DFT results

C$_4$Nb$_2$TaTi (P2/m, monoclinic) / GGA-PBE / density of states within about 0.4 eV of the Fermi level 0.339 states/eV per atom
NaCl-type lutetium monobismuthide / GGA-PBE / density of states within about 0.4 eV of the Fermi level 0.164 states/eV per atom
PbGe (F-43m), neutral Ge vacancy, 32-atom cell / vdW-DF-C09 / density of states within about 0.4 eV of the Fermi level 0.366 states/eV per atom
NbO$_4$Sn (P-4m2, tetragonal) / GGA-PBEsol / density of states within about 0.4 eV of the Fermi level 0.317 states/eV per atom
Ir$_5$NiPd$_2$Si$_8$ (Cm, monoclinic) / GGA-PBEsol / density of states within about 0.4 eV of the Fermi level 0.174 states/eV per atom / energy of mixing from PdNi3Si4 and PdIr3Si4 in the Pm structure -21.26 meV/atom
lanthanum hexaboride (Pm-3m, cubic) / GGA-PBEsol / density of states within about 0.4 eV of the Fermi level 0.130 states/eV per atom
MoW$_7$ (Pm-3, cubic) / GGA-PBEsol / density of states within about 0.4 eV of the Fermi level 0.441 states/eV per atom
Au$_2$Bi$_2$InSn (R3m, rhombohedral) / GGA-PBEsol / density of states within about 0.4 eV of the Fermi level 0.421 states/eV per atom
GaIn$_2$Sb$_3$ (P3m1, trigonal), neutral $\mathrm{V_{In}}$ (site 2 of 2), 24-atom cell / vdW-DF-C09 / density of states within about 0.4 eV of the Fermi level 0.344 states/eV per atom
iridium(IV) oxide (P4$_2$/mnm, tetragonal) / r2SCAN+D3(BJ)-ATM / density of states within about 0.4 eV of the Fermi level 0.463 states/eV per atom
NbS$_8$Ta$_3$ (C2/m, monoclinic) / r2SCAN+rVV10 / density of states within about 0.4 eV of the Fermi level 0.430 states/eV per atom
Co$_2$Ir (P-3m1, trigonal) / GGA-PBE (remark: not the ground state) / density of states within about 0.4 eV of the Fermi level 1.311 states/eV per atom / spin polarisation near the Fermi level -23.48 % / largest spin moment on one atom 1.631 μB
fct CoPt / DFT-LDA / density of states within about 0.4 eV of the Fermi level 1.299 states/eV per atom / spin polarisation near the Fermi level -43.84 % / largest spin moment on one atom 1.716 μB; vs expt.: ordered moment = 1.7 μB (for Co, on a powder)
PdPt3As8 (R-3) / GGA-PBEsol / density of states within about 0.4 eV of the Fermi level 0.107 states/eV per atom / energy of mixing from PtAs2 and PdAs2 in the Pa-3 structure 0.672 meV/atom
Hf2ZrIn3C6 (P2/m) / MS2 / density of states within about 0.4 eV of the Fermi level 0.409 states/eV per atom
germanium, neutral $\mathrm{O_{i}}$, 32-atom cell / GGA-PBE / density of states within about 0.4 eV of the Fermi level 0.028 states/eV per atom